Simulation summary

Formula & Space group & measured & Functional & Remark & Heat of formation [eV/atom] \\
\hline
Ni$_3$TeO$_6$ & #146 & formation enthalpy -1265 kJ/mol (powder, 298 K, transpiration vapour pressure) & optB86b-vdW & - & -0.93 \\
scheelite-type PbWO4 & I41/a & formation enthalpy -1121 kJ/mol (298 K, Kubaschewski's thermochemical tables) & r²SCAN0 & - & -2.00 \\
KLuW$_2$O$_8$ & #15 & - & PBE+U & - & -2.65 \\
Mn2Al3Si3O11(OH)3 & P21/m & - & BEEF-vdW & - & -2.34 \\
NaBrO3 & P213 & formation enthalpy -334.1 kJ/mol (298.15 K, National Bureau of Standards evaluation of thermochemical measurements) & MS2 & - & -0.59 \\
D03 Fe$_3$Ga & #225 & - & B3LYP & - & 0.00 \\
KB$_3$O$_5$ & #14 & K2B6O10 (phase not stated): formation enthalpy -1107.4 kcal/mol, or -2.6679 eV/atom (polycrystal, 298 K, solution calorimetry) & HSEsol & - & -2.57 \\
tetragonal Mn2B & I4/mcm & formation enthalpy -91.6 kJ/mol (tetragonal, 298 K) & DFT (LDA) & - & -0.44 \\
K3Nb2AsSe11 & Cc & - & BLYP & it relaxed far from the starting structure & -0.76 \\
Pd2Al & Pnma & - & DFT-PBEsol & - & -0.85 \\
scheelite SrWO$_4$ & - & formation enthalpy -1639 kJ/mol, or -2.832 eV/atom (298 K, Barin's thermochemical tables) & BEEF-vdW & - & -2.75 \\
empressite (AgTe) & - & - & MS2 & - & -0.04 \\
Rh$_2$S$_3$ & #60 & formation enthalpy -0.54406 eV/atom (298 K) & HSEsol & - & -0.80 \\
tetragonal Cr$_5$Si$_3$ & - & formation enthalpy -270 kJ/mol & PBE+D3 & - & -0.39 \\
1T-VCl$_2$ & - & formation enthalpy -110 kcal/mol (CdI2 type, 298 K) & vdW-DF2 & - & -1.51 \\
Ba$_2$B$_{10}$O$_{17}$ & #2 & - & optB86b-vdW & - & -2.71 \\
CoTiO$_3$ & #148 & formation enthalpy -1208 kJ/mol (298 K, Kubaschewski's thermochemical tables) & DFT-PBE & - & -2.08 \\
K$_2$AgIn$_3$Se$_6$ & #15 & - & rVV10 & - & -0.72 \\
1T-TiS$_2$ & - & formation enthalpy -407.1 kJ/mol, or -1.4064 eV/atom (298 K) & rev-vdW-DF2 & - & -1.40 \\
Nd$_3$Ni$_{13}$B$_2$ & #191 & - & rVV10 & - & -0.36 \\
PbCl2-type ThS2 & Pnma & formation enthalpy -626.3 kJ/mol (298 K) & BEEF-vdW, with its ensemble's spread & - & -2.05 \\
α-Li$_3$N & - & formation enthalpy -164.6 kJ/mol (298 K) & SCAN & - & -0.47 \\
tetragonal LaOCl & P4/nmm & formation enthalpy -1018.8 kJ/mol, or -3.5197 eV/atom (tetragonal, 298 K) & HSEsol & - & -3.41 \\
tetragonal LaC2 & I4/mmm & formation enthalpy -0.246 eV/atom (298 K) & PBE0 & - & -0.22 \\